orthorhombic yttrium nickel carbide YNiC2 (space group Amm2) / r2SCAN+rVV10 / volume: 12 Å³/atom
tetragonal intermetallic MgBi (space group P4/nmm) / DFT (r2SCAN) / volume: 27 Å³/atom
rhombohedral K3BN2 (space group R-3c) / DFT (r2SCAN) / volume: 19 Å³/atom
rhombohedral GaSi2P (space group R3m) / DFT (r2SCAN) / volume: 20 Å³/atom
rhombohedral ordered SnAs0.5P0.5 (space group R3m) / rev-vdW-DF2 / volume: 28 Å³/atom
hexagonal barium strontium calcium telluride BaSrCa2Te4 (space group P6_3/mmc) / r2SCAN+rVV10 / volume: 36 Å³/atom
LaBiO3 (space group P3m1) / DFT (r2SCAN) / volume: 16 Å³/atom
BaHf4Se8 (space group R-3m) / DFT (r2SCAN) / volume: 30 Å³/atom
monoclinic samarium niobate (space group C2/c) / DFT (r2SCAN) / volume: 13 Å³/atom
rhombohedral diiodine hexaoxide (space group R-3) / DFT (r2SCAN) / volume: 13 Å³/atom
TaI2OF5 (space group Cm) / rev-vdW-DF2 / volume: 22 Å³/atom
cubic sodium thiophosphate (space group I-43m) / DFT (r2SCAN) / volume: 21 Å³/atom [measured: Na3PS4 (P-421c): volume 21.44 Å³/atom (300 K, diffraction)]
CaCu4Al (space group Cmmm) / BEEF-vdW / volume: 16 Å³/atom
hexagonal thallium zirconium selenide TlZr3Se4 (space group P-6m2) / DFT (PBEsol) / volume: 23 Å³/atom
orthorhombic intermetallic Li4BaAl (space group Cmcm) / DFT (r2SCAN) / volume: 27 Å³/atom
Li2Th(CN2)3 (space group P63/mcm) / DFT (r2SCAN) / volume: 13 Å³/atom
LiFe2NbO6 (space group R3) / r2SCAN+U / volume: 11 Å³/atom
tetragonal sodium tetraiodoaluminate (space group I-4) / r2SCAN+rVV10 / volume: 44 Å³/atom [measured: NaAlI4 (Pnma): volume 41.29 Å³/atom (diffraction)]
hexagonal intermetallic LaGaAl (space group P-6m2) / DFT (r2SCAN) / volume: 25 Å³/atom
trigonal lead thorium iodide PbThI6 (space group P-31c) / r2SCAN+rVV10 / volume: 44 Å³/atom
monoclinic La3Ge2BrCl2 (space group C2/m), nonmagnetic calculation / r2SCAN+rVV10 / volume: 28 Å³/atom
tetragonal intermetallic CsRh2Bi2 (space group I4/mmm) / DFT (r2SCAN) / volume: 29 Å³/atom
NaSnF3 (space group P63mc) / DFT (r2SCAN) / volume: 18 Å³/atom
hexagonal indium monotelluride (space group P6_3/mmc) / DFT-LDA / volume: 34 Å³/atom [measured: InTe (Fm-3m): volume 29.22 Å³/atom (diffraction)]